## 1T-HfS2 (space group P-3m1), Sc substituting for Hf, under +3% of biaxial strain in the (0001) plane, 1 in 9
r2SCAN+rVV10 results
remark: doubtful
total magnetization of the cell: 0.034 μ_B
maximum site-projected spin moment: 0.002 μ_B

## Si2CSn (space group I-42d, tetragonal)
MACE-MPA-0 (machine-learned potential) results
K_0: 88 GPa

## MgZnO2(11-20) surface (space group R-3m, rhombohedral), thickness t = 7.5 Å
PBEsol results
electron affinity: 3.77 eV

## GeSi9 (space group Cm, monoclinic)
LDA results
theoretical widest DOS gap near the Fermi level E_F: 0.435 eV
theoretical energy gap between occupied and unoccupied states: 0.435 eV

## W2Mo3(100) surface (space group C2/m, monoclinic), thickness t = 19.2 Å
PBEsol results
electron work function: 4.17 eV

## La2FeAlO6 (space group R-3, rhombohedral)
PBEsol results
maximum site-projected spin moment: 0.880 μ_B

## CsNiCl3-type cesium cadmium bromide, Sb on the Cd site, substitution level 1/6
PET-OMat-S (machine-learned potential) results
substitution energy E_sub: 1.75 eV

## CSi5 (space group C2/m, monoclinic), P on the C site, substitution level 1/6
PBE results
cell length a: 6.257 angstrom
b: 10.98 angstrom
c: 6.217 angstrom
avg. dopant–NN distance: 1.941 angstrom
volume change per atom: 3.009 %

## hafnium silicon telluride (space group P4/nmm, tetragonal), neutral Te-on-Si antisite, 24-site supercell, all Δμ = 0 relative to the elemental phases
PBE+D3(BJ) results
formation enthalpy: 1.06 eV

## Ti3S4 (space group P63/m)
PET-MAD-S 1.6 (machine-learned potential) results
K_0: 71 GPa

## zinc-blende indium phosphide(110) surface, thickness t = 8.3 Å
PBEsol results
ionization potential (IP): 5.23 eV
expt.: ionisation energy = 5.85 eV ((110) face, photoemission)

## TiNbGe4 (space group Amm2, orthorhombic), neutral C interstitial, 30 atoms per supercell
PBE results
near-Fermi-level density of states (DOS, window half-width ≈ 0.4 eV): 0.506 states/eV per atom

## In2Ga3AlP6 (space group C2, monoclinic)
HSE06@PBE results
theoretical bandgap energy: 2.12 eV

## SnSiGe2(11-20) surface (space group R3m, rhombohedral), H-capped slab of thickness 8.2 Å
PBE results
electron affinity: 3.49 eV

## In3AlO6 (space group R3, rhombohedral), neutral In-on-Al antisite, 40 atoms per supercell
LDA results
theoretical widest DOS gap near the Fermi level E_F: 1.453 eV
theoretical energy gap between occupied and unoccupied states: 1.453 eV

## MgCu2-type ScFe2
PBEsol results
cell length a: 6.860 angstrom
expt.: a = 7.039 Å (diffraction)

## hexagonal LaCl3 (space group P63/m), (10-10) surface, 13.2 Å film
HSE06 results
theoretical lowest direct bandgap: 5.739 eV
expt.: bulk LaCl3 (P63/m): band gap = 7.0 eV

## InGaO3, film, in (100) orientation,, thickness t ≈ 13 Å (ordered-cell indices)
HSE06@PBE results
ionization potential (IP): 7.94 eV

## FeYAsS (space group P4/nmm, tetragonal)
PBE results
magnetic moment: 0.47 μ_B/atom

## HfZrO4 (space group I41/a), (110) surface, 3.6 Å film
PBEsol results
γ_surf: 0.99 J m⁻²

## TaSiC2 (space group P3m1)
PBE results
cell length a: 3.218 angstrom
c: 16.59 angstrom

## WPN (space group P3m1, trigonal)
PBE results
theoretical bandgap energy: 0.52 eV

## TiRuO4(010) surface (space group Cmmm, orthorhombic), thickness t = 10.0 Å
PBE results
γ_surf: 0.57 J m⁻²

## tantalum diselenide (space group P6_3/mmc, hexagonal), two-dimensional (2D) nanosheet, 1L nanosheet
LDA results
electron work function: 5.47 eV
expt.: TaSe2 (P63/mmc): work function = 5.5 eV (film, 4 layers, in-situ ultraviolet photoemission)